Relaxed structures from a DFT study of Si on O's site in Sc2O3 (Ia-3)

They can include metastable forms and reference structures, such as a clean host or a free molecule. Learned potentials proposed many of the starting structures, and made any amorphous part.

A periodic cell (O95Sc64Si, charge -1, atomic moments summing to 0.7 μB), relaxed in r2SCAN with forces of up to 0.13 eV/Å left:
160
Lattice="-9.8336 -9.8336 0 -9.8336 0 -9.8336 0 -9.8336 -9.8336" pbc="T T T"
O -11.19 -11.13 -18.801
O -13.813 -13.345 -18.394
O -16.028 -15.676 -18.323
Sc -11.995 -9.877 -17.301
Sc -12.65 -14.738 -17.204
Sc -14.754 -12.276 -16.882
Sc -9.802 -7.396 -16.856
O -16.006 -13.781 -16.164
O -13.495 -10.776 -16.159
O -8.522 -8.93 -16.243
O -15.609 -18.33 -16.09
O -10.839 -11.281 -16.092
O -13.813 -16.138 -16.036
O -18.066 -15.969 -15.937
O -11.393 -8.614 -15.903
O -13.348 -13.454 -15.706
Sc -9.891 -9.861 -14.869
Sc -7.279 -7.622 -14.886
Sc -14.729 -14.726 -14.751
Sc -17.189 -12.645 -14.757
Sc -12.312 -11.942 -14.759
Sc -12.292 -16.851 -14.748
Sc -19.508 -14.875 -14.729
Sc -9.834 -14.731 -14.744
Sc -14.744 -9.837 -14.745
O -13.359 -18.382 -13.82
O -16.064 -16.009 -13.832
O -11.23 -13.461 -13.82
O -8.462 -11.065 -13.818
O -13.351 -8.561 -13.795
Si -9.516 -7.645 -13.752
O -10.757 -16.138 -13.471
O -15.678 -13.358 -13.457
O -13.82 -11.226 -13.458
O -13.436 -15.685 -13.359
O -11.145 -10.8 -13.38
O -6.232 -8.864 -13.387
O -18.341 -13.817 -13.346
O -8.543 -13.78 -13.349
O -10.779 -6.338 -13.264
Sc -14.746 -17.207 -12.659
Sc -9.844 -12.259 -12.648
Sc -16.867 -14.804 -12.295
Sc -11.93 -14.742 -12.299
Sc -12.602 -9.823 -12.286
Sc -2.804 -9.837 -12.301
Sc -7.776 -9.746 -12.32
Sc -11.94 -4.9 -12.261
Sc -9.823 -17.208 -11.958
Sc -14.74 -12.305 -11.941
Sc -4.934 -12.269 -11.947
Sc -9.872 -7.302 -11.424
O -11.112 -18.727 -11.263
O -8.536 -15.687 -11.263
O -6.241 -10.735 -11.271
O -13.454 -13.824 -11.216
O -16.022 -10.781 -11.231
O -10.778 -13.339 -11.127
O -18.701 -11.242 -11.138
O -8.923 -11.188 -11.126
O -11.179 -8.922 -11.069
O -13.824 -8.438 -11.108
O -3.971 -8.439 -11.146
O -5.846 -6.331 -11.109
O -8.517 -5.748 -11.053
O -10.768 -3.498 -11.103
O -11.226 -16.035 -10.796
O -16.127 -13.48 -10.77
O -6.317 -13.44 -10.775
O -13.34 -11.131 -10.772
O -3.545 -11.108 -10.77
O -8.429 -8.542 -10.667
O -11.323 -6.105 -10.591
Sc -7.378 -16.856 -9.854
Sc -9.831 -14.755 -9.852
Sc -7.395 -11.907 -9.864
Sc -4.946 -9.808 -9.869
Sc -2.44 -7.726 -9.855
Sc -14.73 -14.754 -9.825
Sc -12.29 -12.655 -9.82
Sc -17.19 -11.954 -9.844
Sc -9.855 -9.878 -9.77
Sc -14.743 -9.847 -9.842
Sc -12.351 -7.741 -9.759
Sc -7.334 -6.985 -9.764
Sc -12.297 -2.792 -9.843
Sc -9.834 -4.834 -9.745
O -8.472 -13.421 -8.956
O -16.136 -8.543 -8.922
O -6.299 -8.531 -8.87
O -13.393 -6.197 -8.867
O -3.497 -6.214 -8.882
O -11.242 -11.142 -8.848
O -8.412 -3.615 -8.848
O -8.907 -16.142 -8.614
O -15.662 -11.251 -8.553
O -5.867 -11.215 -8.572
O -0.923 -8.437 -8.608
O -13.794 -13.382 -8.527
O -3.647 -8.904 -8.493
O -10.776 -8.437 -8.495
O -8.898 -6.297 -8.492
O -8.522 -0.943 -8.47
O -11.112 -13.836 -8.431
O -8.548 -10.787 -8.409
O -13.471 -8.906 -8.413
O -6.177 -5.848 -8.402
O -11.131 -3.926 -8.395
Sc -9.835 -12.32 -7.698
Sc -14.764 -7.362 -7.737
Sc -4.877 -7.385 -7.707
Sc -9.815 -2.43 -7.726
Sc -7.672 -14.677 -7.47
Sc -16.827 -9.847 -7.398
Sc -7.02 -9.829 -7.37
Sc -11.945 -9.841 -7.333
Sc -7.71 -4.911 -7.33
Sc -2.768 -4.949 -7.341
Sc -9.832 -7.371 -6.993
Sc -4.899 -2.478 -7.012
O -13.449 -10.801 -6.292
O -8.537 -8.892 -6.304
O -11.125 -5.846 -6.308
O -6.19 -3.984 -6.283
O -8.866 -13.354 -6.2
O -10.764 -11.233 -6.184
O -5.846 -8.435 -6.196
O -3.93 -6.34 -6.184
O -1.229 -5.871 -6.242
O -8.881 -3.504 -6.189
O -6.315 -11.111 -5.861
O -6.299 -1.302 -5.857
O -11.222 -8.549 -5.823
O -8.437 -6.196 -5.82
O -3.502 -3.651 -5.847
Sc -12.261 -11.982 -4.897
Sc -9.823 -9.845 -4.906
Sc -7.364 -7.728 -4.908
Sc -2.381 -7.113 -4.898
Sc -4.88 -4.939 -4.903
Sc -7.371 -2.785 -4.9
Sc -4.919 -0.014 -4.913
O -8.429 -11.13 -3.986
O -6.293 -6.206 -3.982
O -1.346 -3.673 -3.975
O -8.888 -8.449 -3.634
O -5.845 -3.523 -3.629
O -3.964 -1.405 -3.627
O -11.111 -10.795 -3.513
O -6.2 -8.894 -3.521
O -3.602 -5.87 -3.512
Sc -9.815 -12.32 -2.819
Sc -4.9 -7.374 -2.808
Sc -7.713 -9.847 -2.466
Sc -7.016 -4.908 -2.47
O -3.637 -3.95 -1.411
O -5.844 -6.291 -1.307
O -8.421 -8.547 -0.967
Sc -9.812 -9.827 -0.021
Sc -4.911 -4.904 -0.021

A periodic cell (O95Sc64Si, charge +1, atomic moments summing to 0.6 μB), relaxed in r2SCAN:
160
Lattice="-9.8336 -9.8336 0 -9.8336 0 -9.8336 0 -9.8336 -9.8336" pbc="T T T"
O -11.199 -11.14 -18.812
O -13.822 -13.354 -18.397
O -16.046 -15.684 -18.29
Sc -12.04 -9.903 -17.327
Sc -12.654 -14.747 -17.208
Sc -14.781 -12.295 -16.886
Sc -9.854 -7.417 -16.86
O -13.52 -10.796 -16.168
O -8.521 -8.919 -16.152
O -15.62 -18.306 -16.089
O -16.044 -13.808 -16.147
O -10.875 -11.311 -16.112
O -13.824 -16.141 -16.04
O -11.434 -8.638 -15.93
O -18.216 -15.985 -15.754
O -13.371 -13.467 -15.709
Sc -17.029 -17.448 -14.902
Sc -9.94 -9.958 -14.942
Sc -12.351 -11.961 -14.757
Sc -12.298 -16.853 -14.749
Sc -14.73 -14.724 -14.75
Sc -9.844 -14.728 -14.747
Sc -17.187 -12.634 -14.744
O -13.386 -18.381 -13.819
O -16.096 -16.007 -13.829
O -11.242 -13.453 -13.814
O -8.474 -11.005 -13.822
O -13.36 -8.565 -13.808
Si -9.616 -7.68 -13.837
O -10.766 -16.132 -13.471
O -15.688 -13.349 -13.455
O -13.828 -11.227 -13.46
O -13.453 -15.689 -13.353
O -18.373 -13.822 -13.363
O -11.149 -10.777 -13.411
O -6.296 -8.852 -13.413
O -8.55 -13.756 -13.349
O -10.625 -6.375 -13.338
Sc -14.749 -17.199 -12.649
Sc -9.858 -12.261 -12.646
Sc -16.859 -14.756 -12.284
Sc -11.937 -14.742 -12.295
Sc -12.625 -9.83 -12.294
Sc -7.723 -9.815 -12.256
Sc -2.813 -9.834 -12.299
Sc -11.95 -4.906 -12.251
Sc -9.832 -17.205 -11.959
Sc -14.746 -12.292 -11.935
Sc -4.926 -12.29 -11.946
Sc -9.832 -7.303 -11.448
O -11.126 -18.721 -11.266
O -6.234 -10.756 -11.265
O -8.546 -15.682 -11.241
O -13.459 -13.816 -11.22
O -16.03 -10.771 -11.229
O -10.774 -13.339 -11.12
O -18.708 -11.237 -11.131
O -8.909 -11.209 -11.124
O -11.149 -8.908 -11.133
O -13.818 -8.442 -11.12
O -3.993 -8.444 -11.148
O -5.849 -6.31 -11.118
O -8.516 -5.765 -11.095
O -10.774 -3.511 -11.115
O -11.23 -16.031 -10.786
O -16.136 -13.464 -10.767
O -6.314 -13.451 -10.777
O -13.344 -11.125 -10.775
O -3.549 -11.12 -10.775
O -8.412 -8.552 -10.7
O -11.297 -6.131 -10.648
Sc -4.943 -9.82 -9.859
Sc -2.454 -7.722 -9.864
Sc -7.385 -16.861 -9.849
Sc -9.84 -14.759 -9.842
Sc -14.733 -14.745 -9.829
Sc -4.929 -14.748 -9.844
Sc -12.298 -12.651 -9.828
Sc -17.195 -11.939 -9.84
Sc -7.394 -11.943 -9.841
Sc -9.857 -9.88 -9.784
Sc -14.751 -9.843 -9.844
Sc -12.347 -7.747 -9.784
Sc -7.321 -6.982 -9.769
Sc -9.828 -4.833 -9.756
Sc -12.305 -2.804 -9.845
O -8.456 -13.452 -8.916
O -11.244 -11.133 -8.868
O -16.142 -8.544 -8.913
O -6.308 -8.535 -8.882
O -13.384 -6.202 -8.887
O -3.51 -6.211 -8.889
O -8.418 -3.611 -8.861
O -8.907 -16.151 -8.555
O -5.878 -11.223 -8.572
O -0.937 -8.441 -8.611
O -13.806 -13.369 -8.532
O -15.676 -11.238 -8.548
O -3.663 -8.9 -8.502
O -10.771 -8.436 -8.525
O -8.899 -6.299 -8.516
O -8.541 -0.928 -8.45
O -11.12 -13.828 -8.428
O -8.555 -10.785 -8.425
O -13.467 -8.907 -8.429
O -6.185 -5.841 -8.409
O -11.135 -3.948 -8.415
Sc -14.745 -7.365 -7.756
Sc -9.849 -12.294 -7.724
Sc -4.9 -7.385 -7.721
Sc -9.826 -2.451 -7.75
Sc -7.715 -14.727 -7.425
Sc -16.842 -9.85 -7.402
Sc -7.032 -9.827 -7.372
Sc -2.798 -4.932 -7.366
Sc -11.948 -9.833 -7.344
Sc -7.715 -4.906 -7.333
Sc -9.837 -7.367 -7.004
Sc -4.912 -2.47 -7.017
O -13.461 -10.785 -6.295
O -8.546 -8.888 -6.309
O -1.271 -5.879 -6.25
O -11.132 -5.844 -6.308
O -6.199 -3.973 -6.28
O -8.889 -13.331 -6.211
O -10.776 -11.234 -6.193
O -5.853 -8.439 -6.204
O -3.964 -6.33 -6.196
O -8.888 -3.489 -6.193
O -6.331 -11.119 -5.866
O -3.511 -3.641 -5.852
O -6.311 -1.289 -5.859
O -11.231 -8.546 -5.837
O -8.443 -6.189 -5.831
Sc -9.796 -14.664 -4.973
Sc -2.47 -7.113 -4.967
Sc -12.29 -11.953 -4.908
Sc -9.829 -9.837 -4.91
Sc -4.928 -9.842 -4.922
Sc -7.371 -7.721 -4.914
Sc -4.896 -4.921 -4.902
Sc -7.376 -2.778 -4.905
Sc -4.92 -0.021 -4.914
O -8.44 -11.127 -3.978
O -6.29 -6.199 -3.978
O -1.385 -3.669 -3.973
O -8.893 -8.442 -3.637
O -5.853 -3.519 -3.627
O -3.986 -1.398 -3.628
O -11.123 -10.795 -3.518
O -6.204 -8.89 -3.526
O -3.561 -5.891 -3.533
Sc -9.823 -12.292 -2.801
Sc -4.91 -7.379 -2.81
Sc -7.718 -9.834 -2.466
Sc -7.03 -4.909 -2.466
O -3.632 -3.979 -1.419
O -5.853 -6.301 -1.299
O -8.433 -8.543 -0.962
Sc -9.828 -9.822 -0.027

A periodic cell (O95Sc64Si, charge +3, atomic moments summing to 0.5 μB), relaxed in r2SCAN:
160
Lattice="-9.8336 -9.8336 0 -9.8336 0 -9.8336 0 -9.8336 -9.8336" pbc="T T T"
O -11.258 -11.124 -18.707
O -13.838 -13.369 -18.378
O -16.048 -15.686 -18.282
Sc -12.661 -14.752 -17.213
Sc -11.98 -9.833 -17.222
Sc -14.767 -12.306 -16.855
Sc -9.85 -7.351 -16.861
O -15.647 -18.294 -16.063
O -16.044 -13.808 -16.144
O -13.485 -10.78 -16.137
O -8.512 -8.852 -16.085
O -13.83 -16.13 -16.046
O -10.808 -11.256 -15.999
O -18.269 -16.013 -15.713
O -13.357 -13.452 -15.69
O -11.207 -8.575 -15.671
Sc -9.776 -9.882 -14.939
Sc -12.311 -16.865 -14.755
Sc -12.37 -11.964 -14.769
Sc -7.252 -7.605 -14.846
Sc -14.751 -14.731 -14.746
Sc -17.23 -12.638 -14.747
O -13.364 -18.379 -13.804
O -16.107 -16.003 -13.814
O -11.239 -13.453 -13.82
O -8.477 -11.113 -13.79
O -13.408 -8.554 -13.826
O -10.788 -16.145 -13.468
O -15.704 -13.344 -13.457
O -13.873 -11.245 -13.47
O -10.754 -6.331 -13.484
O -13.462 -15.682 -13.358
O -8.538 -13.873 -13.379
O -18.391 -13.82 -13.363
O -6.212 -8.848 -13.399
O -11.205 -10.774 -13.21
Sc -9.831 -12.522 -12.689
Sc -14.73 -17.182 -12.633
Sc -11.964 -14.786 -12.276
Sc -16.855 -14.735 -12.299
Sc -12.964 -9.849 -12.274
Si -10.198 -9.811 -12.31
Sc -7.611 -9.754 -12.337
Sc -2.821 -9.842 -12.29
Sc -11.964 -4.911 -12.299
Sc -4.928 -12.314 -11.955
Sc -9.753 -7.183 -11.958
Sc -9.852 -17.225 -11.946
Sc -14.801 -12.327 -11.908
O -9.377 -10.913 -11.326
O -11.197 -9.016 -11.261
O -11.144 -18.738 -11.215
O -8.561 -15.696 -11.227
O -13.455 -13.808 -11.215
O -16.062 -10.771 -11.213
O -6.325 -10.809 -11.207
O -8.532 -5.772 -11.182
O -10.741 -13.385 -11.124
O -18.753 -11.235 -11.103
O -13.87 -8.431 -11.108
O -4.004 -8.448 -11.119
O -5.857 -6.302 -11.123
O -10.803 -3.535 -11.11
O -11.247 -16.051 -10.771
O -16.158 -13.463 -10.754
O -6.323 -13.472 -10.768
O -3.579 -11.126 -10.771
O -8.478 -8.498 -10.822
O -11.211 -6.252 -10.795
O -13.424 -11.134 -10.737
Sc -7.396 -16.869 -9.838
Sc -9.848 -14.786 -9.821
Sc -4.932 -14.757 -9.84
Sc -12.296 -12.63 -9.828
Sc -17.243 -11.946 -9.824
Sc -14.813 -9.847 -9.783
Sc -4.925 -9.813 -9.835
Sc -0.019 -9.833 -9.824
Sc -12.366 -7.698 -9.817
Sc -2.472 -7.731 -9.83
Sc -7.365 -6.991 -9.823
Sc -9.861 -4.898 -9.799
Sc -4.915 -4.915 -9.825
Sc -12.321 -2.803 -9.831
Sc -7.281 -11.992 -9.741
Sc -9.794 -9.736 -9.58
O -8.456 -13.456 -8.913
O -11.216 -11.082 -8.882
O -16.178 -8.549 -8.877
O -6.344 -8.548 -8.908
O -13.362 -6.205 -8.911
O -3.537 -6.21 -8.891
O -8.469 -3.627 -8.879
O -8.904 -16.149 -8.544
O -13.809 -13.348 -8.546
O -15.722 -11.236 -8.525
O -5.852 -11.242 -8.544
O -8.52 -10.799 -8.481
O -10.833 -8.377 -8.545
O -0.964 -8.439 -8.526
O -8.907 -6.32 -8.54
O -11.136 -13.802 -8.443
O -13.488 -8.887 -8.442
O -3.661 -8.906 -8.44
O -6.214 -5.848 -8.436
O -11.15 -3.976 -8.433
O -8.576 -0.933 -8.399
Sc -9.865 -12.316 -7.717
Sc -14.769 -7.365 -7.731
Sc -4.931 -7.363 -7.725
Sc -9.854 -2.476 -7.723
Sc -7.727 -14.739 -7.388
Sc -16.859 -9.85 -7.368
Sc -7.027 -9.813 -7.359
Sc -7.738 -4.917 -7.373
Sc -2.82 -4.922 -7.373
Sc -11.992 -9.834 -7.342
Sc -9.85 -7.357 -7.007
Sc -4.926 -2.476 -7.021
O -13.479 -10.787 -6.308
O -8.574 -8.91 -6.34
O -11.142 -5.854 -6.316
O -1.299 -5.869 -6.314
O -6.219 -3.982 -6.306
O -8.904 -13.35 -6.216
O -10.795 -11.235 -6.205
O -5.885 -8.436 -6.214
O -3.983 -6.326 -6.204
O -8.91 -3.521 -6.195
O -6.336 -11.12 -5.875
O -11.247 -8.548 -5.861
O -8.459 -6.214 -5.857
O -3.536 -3.64 -5.854
O -6.325 -1.292 -5.835
Sc -4.973 -9.826 -4.951
Sc -9.852 -4.957 -4.954
Sc -9.836 -14.738 -4.93
Sc -12.303 -11.959 -4.907
Sc -14.736 -9.842 -4.927
Sc -9.856 -9.849 -4.912
Sc -7.407 -7.736 -4.91
Sc -2.468 -7.043 -4.92
Sc -4.919 -4.925 -4.923
Sc -7.364 -2.822 -4.929
O -8.46 -11.129 -3.972
O -6.326 -6.216 -3.988
O -1.407 -3.645 -3.973
O -8.918 -8.449 -3.636
O -5.872 -3.541 -3.626
O -4.002 -1.399 -3.625
O -11.14 -10.787 -3.518
O -6.226 -8.905 -3.527
O -3.629 -5.872 -3.53
Sc -9.848 -12.3 -2.796
Sc -4.96 -7.354 -2.833
Sc -7.748 -9.843 -2.452
Sc -7.023 -4.953 -2.456
O -3.649 -3.984 -1.404
O -5.868 -6.317 -1.294
O -8.463 -8.552 -0.937

A periodic cell (O95Sc64Si, charge +6), relaxed in r2SCAN:
160
Lattice="-9.8336 -9.8336 0 -9.8336 0 -9.8336 0 -9.8336 -9.8336" pbc="T T T"
Sc -14.762 -14.762 -19.658
O -11.242 -11.132 -18.713
O -13.819 -13.369 -18.373
O -16.034 -15.692 -18.271
Sc -12.647 -14.755 -17.204
Sc -11.991 -9.845 -17.249
Sc -14.763 -12.313 -16.859
Sc -9.846 -7.351 -16.866
O -15.646 -18.263 -16.059
O -16.031 -13.816 -16.128
O -13.477 -10.791 -16.143
O -8.486 -8.863 -16.058
O -13.819 -16.131 -16.034
O -10.811 -11.287 -16.029
O -18.269 -16.034 -15.673
O -13.349 -13.461 -15.686
O -11.187 -8.601 -15.665
Sc -9.785 -9.935 -15.033
Sc -17.044 -17.454 -14.887
Sc -12.372 -11.991 -14.801
Sc -12.296 -16.858 -14.746
Sc -14.74 -14.739 -14.744
Sc -17.203 -12.636 -14.725
O -8.51 -11.248 -13.869
O -13.362 -18.371 -13.801
O -16.117 -16.019 -13.8
O -11.208 -13.425 -13.805
O -13.369 -8.556 -13.822
O -10.779 -16.134 -13.466
O -13.791 -11.234 -13.46
O -10.769 -6.284 -13.522
O -8.522 -13.916 -13.393
O -15.68 -13.348 -13.444
O -6.23 -8.827 -13.429
O -13.452 -15.677 -13.342
O -18.387 -13.847 -13.328
O -11.042 -10.648 -13.203
O -9.089 -8.776 -13.037
Sc -9.791 -12.576 -12.701
Sc -14.704 -17.172 -12.622
Sc -7.37 -10.15 -12.641
Sc -11.946 -14.787 -12.273
Sc -16.83 -14.724 -12.296
Sc -12.892 -9.838 -12.289
Sc -2.8 -9.837 -12.283
Sc -12.001 -4.847 -12.324
Si -10.056 -9.819 -12.238
Sc -4.879 -12.35 -11.952
Sc -9.933 -7.055 -12.005
Sc -9.828 -17.222 -11.947
Sc -14.768 -12.31 -11.912
O -9.114 -10.757 -11.3
O -11.129 -18.724 -11.212
O -8.538 -15.696 -11.213
O -13.424 -13.794 -11.212
O -6.27 -10.859 -11.213
O -16.017 -10.768 -11.207
O -10.966 -8.922 -11.248
O -8.494 -6 -11.214
O -10.689 -13.331 -11.102
O -18.722 -11.231 -11.094
O -3.998 -8.451 -11.12
O -13.77 -8.431 -11.109
O -5.814 -6.273 -11.11
O -10.782 -3.545 -11.113
O -11.23 -16.03 -10.769
O -16.134 -13.463 -10.755
O -6.31 -13.484 -10.764
O -13.35 -11.115 -10.751
O -3.559 -11.129 -10.769
O -11.262 -6.207 -10.804
Sc -7.379 -16.884 -9.832
Sc -9.818 -14.795 -9.807
Sc -14.692 -14.721 -9.832
Sc -12.292 -12.655 -9.828
Sc -17.212 -11.941 -9.827
Sc -14.771 -9.845 -9.784
Sc -4.906 -9.825 -9.85
Sc -0.004 -9.828 -9.83
Sc -12.363 -7.676 -9.772
Sc -2.454 -7.718 -9.838
Sc -9.854 -4.887 -9.795
Sc -12.306 -2.804 -9.822
Sc -7.255 -12.025 -9.711
Sc -7.24 -6.874 -9.732
Sc -9.911 -9.889 -9.455
O -6.461 -8.571 -9.02
O -8.429 -13.473 -8.878
O -16.143 -8.559 -8.877
O -13.351 -6.202 -8.894
O -3.518 -6.205 -8.885
O -8.452 -3.648 -8.913
O -11.251 -11.111 -8.837
O -8.881 -6.335 -8.558
O -8.883 -16.161 -8.528
O -13.789 -13.342 -8.543
O -15.691 -11.231 -8.515
O -5.848 -11.23 -8.539
O -8.531 -10.842 -8.45
O -10.795 -8.397 -8.542
O -0.97 -8.445 -8.52
O -11.126 -4.002 -8.451
O -11.118 -13.809 -8.435
O -13.459 -8.874 -8.424
O -3.683 -8.906 -8.445
O -6.173 -5.834 -8.421
O -8.556 -0.94 -8.386
Sc -9.837 -2.489 -7.753
Sc -9.854 -12.369 -7.662
Sc -14.753 -7.352 -7.731
Sc -4.89 -7.367 -7.712
Sc -7.7 -14.761 -7.371
Sc -16.836 -9.862 -7.383
Sc -7.743 -4.917 -7.366
Sc -2.802 -4.918 -7.373
Sc -11.998 -9.812 -7.278
Sc -7.031 -9.827 -7.347
Sc -9.822 -7.37 -6.995
Sc -4.907 -2.482 -7.018
O -13.472 -10.785 -6.307
O -8.562 -8.921 -6.332
O -11.127 -5.867 -6.323
O -1.288 -5.876 -6.318
O -6.201 -3.999 -6.333
O -8.876 -13.357 -6.192
O -10.79 -11.233 -6.194
O -5.868 -8.455 -6.248
O -3.975 -6.334 -6.213
O -8.904 -3.548 -6.225
O -6.322 -11.123 -5.863
O -8.441 -6.222 -5.864
O -11.232 -8.545 -5.845
O -3.524 -3.641 -5.85
O -6.317 -1.286 -5.789
Sc -14.671 -9.83 -4.957
Sc -4.951 -9.829 -4.953
Sc -2.481 -7.046 -4.952
Sc -9.844 -4.981 -4.965
Sc -7.341 -2.901 -4.983
Sc -9.833 -14.699 -4.95
Sc -12.291 -11.956 -4.897
Sc -9.834 -9.852 -4.89
Sc -7.383 -7.742 -4.909
Sc -4.908 -4.931 -4.923
O -8.443 -11.136 -3.957
O -6.301 -6.224 -3.986
O -1.397 -3.625 -3.976
O -8.888 -8.447 -3.632
O -3.618 -5.869 -3.55
O -5.868 -3.536 -3.628
O -4.011 -1.382 -3.622
O -11.13 -10.786 -3.509
O -6.191 -8.909 -3.531
Sc -9.828 -12.286 -2.78
Sc -4.935 -7.358 -2.826
Sc -7.718 -9.839 -2.445
Sc -7.003 -4.976 -2.447
O -3.638 -3.988 -1.393
O -5.84 -6.335 -1.283
O -8.447 -8.554 -0.933

A periodic cell (O95Sc64Si, charge +5, atomic moments summing to 0.4 μB), relaxed in r2SCAN:
160
Lattice="-9.8336 -9.8336 0 -9.8336 0 -9.8336 0 -9.8336 -9.8336" pbc="T T T"
O -11.255 -11.125 -18.714
O -13.835 -13.369 -18.373
O -16.049 -15.688 -18.275
Sc -12.662 -14.752 -17.206
Sc -11.993 -9.838 -17.241
Sc -9.857 -7.35 -16.867
Sc -14.769 -12.311 -16.85
O -15.655 -18.266 -16.063
O -16.046 -13.813 -16.134
O -13.486 -10.785 -16.141
O -8.497 -8.858 -16.078
O -13.836 -16.129 -16.039
O -10.822 -11.285 -16.024
O -18.279 -16.032 -15.681
O -13.361 -13.459 -15.682
O -11.193 -8.596 -15.673
Sc -9.775 -9.933 -15.023
Sc -17.058 -17.458 -14.896
Sc -12.378 -11.977 -14.789
Sc -12.317 -16.861 -14.749
Sc -14.757 -14.736 -14.744
Sc -17.223 -12.632 -14.735
O -13.389 -18.375 -13.806
O -16.138 -16.015 -13.808
O -11.223 -13.429 -13.811
O -8.478 -11.204 -13.822
O -13.392 -8.55 -13.83
O -10.796 -16.137 -13.469
O -15.696 -13.345 -13.451
O -13.832 -11.238 -13.467
O -10.75 -6.291 -13.485
O -8.531 -13.907 -13.39
O -6.267 -8.827 -13.433
O -13.473 -15.681 -13.344
O -18.394 -13.826 -13.345
O -11.114 -10.684 -13.232
O -9.251 -8.789 -13.136
Sc -9.799 -12.557 -12.701
Sc -14.734 -17.174 -12.626
Sc -7.47 -9.998 -12.479
Sc -11.961 -14.783 -12.277
Sc -16.847 -14.714 -12.293
Sc -12.943 -9.834 -12.29
Si -10.16 -9.823 -12.261
Sc -2.817 -9.836 -12.29
Sc -11.992 -4.865 -12.314
Sc -4.899 -12.342 -11.957
Sc -9.845 -17.219 -11.949
Sc -14.785 -12.315 -11.912
Sc -9.881 -7.082 -11.939
O -9.248 -10.804 -11.331
O -11.086 -8.939 -11.279
O -11.144 -18.725 -11.219
O -8.552 -15.694 -11.219
O -13.442 -13.797 -11.213
O -6.288 -10.857 -11.196
O -16.041 -10.767 -11.216
O -8.522 -5.872 -11.2
O -10.71 -13.348 -11.114
O -18.742 -11.228 -11.102
O -13.824 -8.428 -11.11
O -4.011 -8.448 -11.124
O -5.848 -6.283 -11.118
O -10.797 -3.533 -11.111
O -11.243 -16.033 -10.773
O -16.148 -13.457 -10.756
O -6.318 -13.486 -10.767
O -3.569 -11.126 -10.775
O -11.258 -6.213 -10.782
O -13.384 -11.118 -10.749
Sc -7.395 -16.877 -9.836
Sc -9.836 -14.79 -9.815
Sc -4.936 -14.762 -9.831
Sc -14.726 -14.734 -9.829
Sc -12.297 -12.641 -9.832
Sc -17.233 -11.938 -9.833
Sc -14.797 -9.845 -9.789
Sc -4.912 -9.817 -9.838
Sc -0.019 -9.826 -9.832
Sc -12.381 -7.685 -9.786
Sc -2.469 -7.718 -9.84
Sc -7.305 -6.94 -9.776
Sc -9.86 -4.877 -9.789
Sc -12.319 -2.8 -9.824
Sc -7.25 -12.027 -9.701
Sc -9.852 -9.808 -9.496
O -6.389 -8.555 -8.952
O -8.442 -13.469 -8.889
O -11.226 -11.086 -8.872
O -16.164 -8.554 -8.88
O -13.366 -6.203 -8.897
O -3.534 -6.205 -8.891
O -8.463 -3.632 -8.898
O -8.9 -6.324 -8.553
O -8.899 -16.154 -8.533
O -13.801 -13.343 -8.549
O -15.709 -11.235 -8.529
O -5.841 -11.232 -8.531
O -8.521 -10.825 -8.469
O -10.828 -8.382 -8.542
O -0.974 -8.438 -8.528
O -11.129 -13.8 -8.441
O -13.482 -8.88 -8.433
O -3.672 -8.903 -8.446
O -6.205 -5.846 -8.439
O -11.145 -3.986 -8.439
O -8.572 -0.934 -8.394
Sc -9.861 -12.342 -7.69
Sc -14.766 -7.353 -7.737
Sc -4.917 -7.366 -7.725
Sc -9.85 -2.484 -7.742
Sc -7.722 -14.754 -7.373
Sc -16.85 -9.862 -7.392
Sc -7.03 -9.816 -7.351
Sc -7.744 -4.917 -7.372
Sc -2.813 -4.919 -7.377
Sc -12.001 -9.82 -7.309
Sc -9.844 -7.359 -7.003
Sc -4.921 -2.482 -7.026
O -13.484 -10.781 -6.309
O -8.576 -8.914 -6.342
O -11.145 -5.861 -6.319
O -1.297 -5.872 -6.313
O -6.208 -3.997 -6.327
O -8.896 -13.353 -6.203
O -10.798 -11.231 -6.205
O -5.881 -8.443 -6.231
O -3.976 -6.334 -6.212
O -8.907 -3.534 -6.213
O -6.334 -11.119 -5.866
O -11.25 -8.544 -5.852
O -8.457 -6.216 -5.864
O -3.532 -3.638 -5.858
O -6.326 -1.292 -5.829
Sc -4.968 -9.824 -4.955
Sc -9.854 -4.969 -4.964
Sc -7.346 -2.87 -4.959
Sc -9.844 -14.707 -4.941
Sc -12.302 -11.954 -4.907
Sc -14.712 -9.848 -4.947
Sc -9.851 -9.846 -4.902
Sc -7.401 -7.736 -4.913
Sc -2.473 -7.042 -4.936
Sc -4.912 -4.93 -4.928
O -8.459 -11.127 -3.966
O -6.314 -6.22 -3.992
O -1.41 -3.627 -3.975
O -8.908 -8.443 -3.637
O -5.866 -3.546 -3.629
O -4.016 -1.388 -3.627
O -11.143 -10.78 -3.519
O -6.212 -8.904 -3.531
O -3.621 -5.869 -3.545
Sc -9.844 -12.284 -2.789
Sc -4.952 -7.352 -2.833
Sc -7.737 -9.835 -2.452
Sc -7.013 -4.97 -2.454
O -3.648 -3.986 -1.395
O -5.857 -6.329 -1.288
O -8.462 -8.551 -0.937
